DFT results

tetragonal dimanganese boride; MS2 (remark: in its own antiferromagnetic order); net magnetic moment: 0.00 μB/atom
cubic NaI (sodium iodide) [No. 225]; r2SCAN meta-GGA; formation energy: -1.49 eV/atom; vs measured: formation enthalpy -287.7 kJ/mol, or -1.491 eV/atom (compiled standard enthalpy)